At the r2SCAN+D4 level, In3Al2P5 (I-4m2) shows a formation energy from the elements of -0.50 eV per atom.
At the DFT-r2SCAN level, monoclinic Ba₅Sb₂P₂ (Cc) shows a formation energy from the elements of -1.26 eV per atom.
According to DFT-HSE06, hexagonal Ba₃Ca (P-6m2) has a formation energy from the elements of 0.05 eV per atom.
According to DFT-PBEsol, TaPd6Al (P4/mmm) has a lowest q = 0 optical phonon frequency ν_opt (minus sign if imaginary) of 108.1 cm⁻¹, a ρph(300 K) in the ab plane of 15.74 micro-ohm cm, a ρc (phonon-limited, 300 K) of 15.82 micro-ohm cm, a λ of 0.067 and an electron mean free path (EMFP) at 300 K of 36.40 nm.
At the WC level, trigonal Ga₅AlP₄As₂ (P3m1) shows an average volume per atom of 21.6 Å³/atom.
At the GFN1-xTB (tight binding) level, alpha-elemental tin (-1% (110) biaxial strain) (remark: without LO-TO splitting) shows a highest-frequency Γ mode without LO–TO splitting of 219 cm⁻¹. In the lab, Sn (diamond cubic (alpha-Sn), Fd-3m) shows a highest zone-centre phonon of 198 cm⁻¹ (film, 300 K, Raman spectroscopy).
At the DFT-PBEsol level, Cs2KRbTe2 (P-4m2) shows an average volume per atom of 52.3 Å³/atom.
According to MACE-MPA-0 (machine-learned potential), Nb3CoAl3Ge2 (P-62m) has a bulk modulus B0 of 197 GPa.
At the DFT-HSE06 level, tetragonal KRbMg₂Bi₂ (P4mm) shows a calculated VBM–CBM gap of 0.89 eV.
At the DFT-PBEsol level, cubic Cu₃Ga (Pm-3m) shows a DOS within ~0.4 eV of EF of 0.298 states/eV per atom.
At the PET-OMat-S (machine-learned potential) level, cubic YAuAgIn (F-43m) shows a bulk modulus B0 of 81 GPa.
According to DFT-r2SCAN, tetragonal Ir₃Ga (I4/mcm) has a bulk modulus B0 of 301 GPa.
At the DFT (LDA) level, cubic Mg₆TiO₈ (Fm-3m) (+0.75% strain applied along the [001] axis) shows an average volume per atom of 9.7 Å³/atom.
According to DFT-HSE06, RuW2N3 (Cm) (remark: doubtful: it includes the strain energy of another functional's geometry) has a formation energy from the elements of -0.06 eV per atom.
According to r2SCAN+D3(BJ), monoclinic Rh₃P₃I₄Cl₂ (Cm) has a formation energy from the elements of -0.66 eV per atom.
According to MS-B86bl, 15R-zinc monosulfide has a calculated lowest direct band-gap energy E_dir of 2.628 eV. Experimentally, ZnS (sphalerite, F-43m) has a band gap of 3.7 eV (0 K).